Q: What does rVV10 give for Te4O4SeS3 (Cm)?
A: The hole effective mass (harmonic mean over directions) is 0.661 mₑ, the GH is 20.69 GPa, the polycrystalline Young's modulus (Hill) is 51.00 GPa, the maximum zone-centre phonon frequency ω_max of the modelled cell is 558.6 cm-1, the mixing energy relative to TeOSe and TeOS in the P21/m structure is 1.396 meV atom⁻¹ and the Poisson's ratio (Voigt–Reuss–Hill average) is 0.232.

Task: estimate the DFT-PBEsol result for BaPbF2Br2 (P4mm, No. 99).
Answer: ΔHf -2.47 eV atom⁻¹

Q: What does DFT-PBEsol give for TiSi2C3 (P3m1) (at 5 GPa) (remark: without LO-TO splitting)?
A: The highest phonon wavenumber at q = 0 (without LO–TO splitting) is 844 cm-1.

Task: estimate the DFT (r2SCAN) result for In2Al4As3PSb2 (C2, No. 5).
Answer: me* 0.11 mₑ

Q: What does hybrid DFT (HSE06) give for MnBiSbO6 (P312, No. 149)?
A: The magnetic moment per atom is 0.56 Bohr magnetons per atom.

Q: What does hybrid DFT (HSE06) give for La2Ni2AsSb (Amm2)?
A: The average volume per atom is 22.0 Å³ per atom.

Q: What does HSE06+D3(BJ) give for InSbSe3 (Cmc21, No. 36)?
A: The average volume per atom is 25.2 Å³ per atom.

Task: estimate the AM05 result for iron zinc tin oxide (FeZnSn2O6) (R3, No. 146).
Answer: calculated bandgap energy 0.00 eV

Task: estimate the MACE-MPA-0 (machine-learned potential) result for Cu3ZnGa2 (P4/mmm).
Answer: elastic stiffness coefficient c11 85.00 GPa, elastic stiffness coefficient c12 102.9 GPa, elastic stiffness coefficient c13 92.71 GPa, elastic stiffness coefficient c33 132.8 GPa and elastic stiffness coefficient c44 42.61 GPa

Task: estimate the DFT (LDA) result for NiAs-type SnCu (biaxially strained by -1% in the (0001) plane).
Answer: DOS within ~0.2 eV of EF 0.332 states/eV per atom and average Fermi velocity 11.55 10⁵ m/s

Q: What does hybrid DFT (HSE06) give for the Ba-Al-Sn compound BaAl2Sn3 (P6/mmm, No. 191)?
A: The calculated bandgap energy is 0.00 eV.

Task: estimate the DFT-PBEsol result for Ti3CO8 (P1, No. 1) (remark: doubtful).
Answer: me* 3.19 mₑ

Experimentally, unstrained ZnO (P63mc) has a volume of 11.90 Å³/atom (298 K, diffraction).
Task: estimate the CHGNet 0.3.0 (machine-learned potential) result for ZnO (F-43m) (-1.6% uniaxial strain along [110]).
Answer: average volume per atom 12.3 Å³ per atom

Task: estimate the WC result for sodium lithium beryllium antimonide (NaLiBe2Sb2) (P-3m1, No. 164).
Answer: calculated lowest direct bandgap 1.532 eV

Task: estimate the BEEF-vdW result for ZnAlAsSe (R3m, No. 160) (-1.5% equibiaxial strain in (0001), other strain components zero).
Answer: total energy per atom referenced to zero strain 5.284 meV atom⁻¹ and mean in-plane stress σ∥ (positive = tensile) -2.357 GPa

Task: estimate the hybrid DFT (HSE06) result for ordered Sc0.5In0.5N (R-3m, No. 166) (P = 3 GPa).
Answer: calculated lowest direct bandgap 3.779 eV